First-principles data

formula; space group; method; remark; result; expt.
Ta; Im-3m; PBEsol; -; "Γ-point frequency of the computational cell's topmost phonon branch 168.7 cm-1; VRH Poisson's ratio 0.353; polycrystalline P-wave velocity 4.207 km s⁻¹; vt (polycrystal) 2.007 km s⁻¹; Debye characteristic temperature from elastic data 258.0 K"; Poisson's ratio 0.35 (bcc, soft annealed), longitudinal speed of sound 4159 m/s (293 K), transverse speed of sound 2.039 km/s (300 K, Hill average of single-crystal elastic constants), Debye temperature 240 K (bcc)
LiI; P63/mmc; PBEsol; without LO-TO splitting; highest Γ-point phonon frequency 342 cm-1; LiI (Fm-3m): highest zone-centre phonon 144 cm⁻¹ (film, far-infrared transmission)